1. RuAu2Al2 (I4/mmm): r2SCAN magnetic moment per atom 0.00 μB/atom
2. K2Zn13Te14 (P42/nmc, no. 137): r²SCAN+rVV10 degree of elongation of the equilibrium particle shape 1, flatness of the equilibrium crystal shape 2.03, percentage of total facet area from the dominant form in the equilibrium morphology 50 %, ⟨γ⟩_Wulff 0.33 J m-2, ΔEf (5 nm particle) -0.499 eV per atom, ECS sphericity 0.76
3. beta-bismuth orthoarsenate: r2SCAN atomic volume 12.7 Å³/atom [experiment: volume 12.58 Å³/atom (diffraction)]
4. LiCa2IBr2ClF (P-1): r²SCAN+rVV10 energy relative to the most stable decomposition products 93 meV per atom
5. KTi4O6 (P21/m, no. 11): r2SCAN highest magnetic moment on any atom 0.46 μ_B, saturation magnetization 0.00 T, absolute spin polarisation at the Fermi level 0.00 %
6. TiGa23Al8Sb32 (Cmm2, no. 35): r²SCAN+rVV10 atomic volume 28.8 Å³/atom
7. Y8Co4PdSi4H3I7 (Cm, no. 8): r2SCAN mass per unit volume 5.03 g/cc, cohesive energy 4.26 eV per atom, D(EF) 0.236 per eV per atom
8. LiSrCaMg2AlN4 (P21/m, no. 11): r2SCAN calculated minimum direct band gap 2.69 eV
9. Sc4Hf2C4NBr (P-3m1, no. 164): r2SCAN atomic volume 13.9 Å³/atom
10. Rh2InAl (001) surface (P4/mmm, no. 123): RPBE adsorption energy of atomic oxygen at the GGA-RPBE level 1.12 eV, adsorption energy of CO calculated with the RPBE functional -0.34 eV, RPBE adsorption energy difference ΔE_O − ΔE_CO 1.46 eV
11. Sc3IrO6 (R-3, no. 148), helium interstitial: r2SCAN binding energy of an extra helium atom to the host lattice -1.08 eV, volume change on inserting one He atom 2.5 Å³, ΔM_tot of the cell on adding one He atom 0.00 μ_B
12. ErScNi (210) surface (Pnma, no. 62), NM calculation: r2SCAN E_surf 1.29 J m-2